Computed values

[DFT-PBEsol] LaTiAl4 (space group P6/mmm), +3% axial strain in the [11-20] direction: lowest optical phonon frequency at Γ (imaginary shown as negative) = 123.4 cm^-1
[MACE-MPA-0 (machine-learned potential)] ilmenite-type ZnGeO3: arithmetic mean of the Voigt and Reuss shear moduli = 46.92 GPa, Young's modulus E in the Hill approximation = 128.3 GPa, elastic stiffness coefficient c11 = 316.7 GPa, elastic stiffness coefficient c12 = 141.5 GPa, elastic stiffness coefficient c13 = 82.21 GPa, elastic stiffness coefficient c33 = 239.0 GPa
[r2SCAN+D3(BJ)] Hf3SSe5 (space group R3): a = 6.447 Å, cell length c = 18.49 Å, mass density = 7.204 g/cm^3, average nearest-neighbour interatomic distance = 2.603 Å, smallest first-neighbour distance of sulfur = 2.533 Å, longest center-to-vertex distance in the S coordination polyhedron = 2.533 Å
[MACE-MPA-0 (machine-learned potential)] WTiO4 (space group P21/c) (remark: without LO-TO splitting): highest-frequency Γ mode without LO–TO splitting = 630 cm^-1
[LAK] Mg6Sb3As (space group R-3m) (remark: doubtful: it includes the strain energy of another functional's geometry): E_form = -0.29 eV per atom
[revPBE+D3(BJ)] GaAl3O6 (space group R-3), R-3 order with 12% unlike pairs (remark: doubtful: it includes the strain energy of another functional's geometry): relative energy E_rel (reference: R3 ordering) = 1.531 meV per atom
[DFT-HSE06] Li3InGa2S6, 2D form: calculated VBM–CBM gap = 3.57 eV
[DFT-PBE] CoPd2NiGe4 (space group Pm), -1.5% (001) biaxial strain: D(E) averaged from about 0.2 eV below to about 0.2 eV above E_F = 0.327 states/eV per atom, energy difference ΔE with respect to the unstrained lattice = 4.497 meV per atom, average of the two in-plane principal stresses (tension taken as positive) = -3.176 GPa
[DFT-PBEsol] TiSn2SiO8 (space group P3m1), at 1 GPa: V/N = 24.1 A^3/atom
[MACE-MPA-0+D3(BJ) (machine-learned potential)] Zr3GeO8 (space group P-4m2): lowest optical phonon frequency at Γ (imaginary shown as negative) = -151.6 cm^-1
[GFN1-xTB (tight binding)] HfTi3O8 (space group C222) (remark: doubtful): harmonic mean of the directional hole effective masses = 3.682 m_e
[optB88-vdW] LiInI4 (space group R-3m): V/N = 34.8 A^3/atom [measured: LiInI4 (P21/c): volume 40.04 Å³/atom (diffraction)]
[DFT-PBEsol] CGeSi4 (space group Imm2), -1.5% axial strain in the [100] direction: longest center-to-vertex distance in the Ge coordination polyhedron = 2.327 Å, mean transverse normal strain = 0.396 %
[DFT (LDA)] Li3Nb2Ir3B (space group R3m) (remark: doubtful: it includes the strain energy of another functional's geometry): E_form = -0.17 eV per atom
[PET-OMAD-S (machine-learned potential)] YAl2 (space group Fd-3m), +0.5% biaxial strain in the (001) plane: energy difference ΔE with respect to the unstrained lattice = 0.515 meV per atom, average of the two in-plane principal stresses (tension taken as positive) = 0.832 GPa
[DFT-PBE] MnCoNi2B2 (space group Fmm2): magnetic moment per atom = 0.42 μB per atom
[DFT (LDA)] ScVZn2 (space group P4/mmm), alternating spin-up and spin-down (110) planes (remark: doubtful: it includes the strain energy of another functional's geometry): energy relative to the ferromagnetically initialized configuration = -14.68 meV per V atom
[GFN1-xTB (tight binding)] 1T-ZrSe2 (space group P-3m1) (remark: doubtful: it relaxed to a cell whose proportions differ from the given one's by over 8%): V/N = 24.4 A^3/atom
[DFT-r2SCAN] GaSe, 2D form, biaxial in-plane strain ε = +1.5%: electron affinity (EA) = 3.88 eV
[RPBE] Cs2TaNbS6 (space group Fm-3m): V/N = 24.9 A^3/atom
[SevenNet-0 (machine-learned potential)] TiW (space group Pm-3m), +2.4% uniaxial strain along [111]: lowest optical phonon frequency at Γ (imaginary shown as negative) = 155.9 cm^-1
[DFT-PBE] Nb3VSe4Te4 (space group P3m1), +2% biaxial strain in the (10-10) plane: magnetic moment per atom = 0.07 μB per atom
[DFT-PBE] PtSi2C2Sn (space group Imm2), +2% [100] uniaxial strain, lateral dimensions fixed: energy difference ΔE with respect to the unstrained lattice = 5.413 meV per atom, stress along the uniaxial loading direction (positive for tension) = 5.908 GPa
[DFT-PBE] HfZr2GeO8 (space group Pmm2): calculated minimum direct band gap = 1.093 eV
[DFT-PBE] InBNAs (space group R3m): E_form = -0.06 eV per atom
[DFT-PBEsol] Au2In2SeS3 (space group C2) (remark: doubtful): harmonic mean of the directional hole effective masses = 0.931 m_e
[HSE06@PBE] SnGeO4 (space group Cmmm): calculated VBM–CBM gap = 2.37 eV
[PBE+U] CoZnO2 (space group Cm), -2.25% biaxial strain in the (001) plane, other dimensions held: magnetic moment per atom = 0.00 μB per atom
[DFT-r2SCAN] FeCo6Ni5 (space group P3m1): magnetic moment per atom = 1.45 μB per atom
[GFN1-xTB (tight binding)] GeSi4C5 (space group R3m): elastic stiffness coefficient c33 = 422.6 GPa, elastic stiffness coefficient c44 = 116.0 GPa
[DFT-PBE] Mg2Zn4S5Se (space group P3m1): mass density = 3.500 g/cm^3, average nearest-neighbour interatomic distance = 2.395 Å, a = 3.937 Å, cell length c = 19.42 Å, avg. NN distance at the Zn site (4 neighbors) = 2.394 Å
[CHGNet 0.3.0 (machine-learned potential)] WC-type TaN, +1% (0001) biaxial strain: energy difference ΔE with respect to the unstrained lattice = 1.823 meV per atom, average of the two in-plane principal stresses (tension taken as positive) = 2.503 GPa